DFT results

HSEsol gives rutile GeO2 [P42/mnm] (on the lattice of VO2) a computed band gap of 3.5 eV. When unstrained GeO2 (rutile, P42/mnm) is measured, the band gap is 4.68 eV.
GW (G0W0 from LDA) predicts that WZ InP (uniaxial strain ∥ [0001]: +3.6%) has a computed band gap of 1.0 eV. In experiments on InP (P63mc), the band gap is 1.42 eV (nanostructure, 300 K, photoluminescence).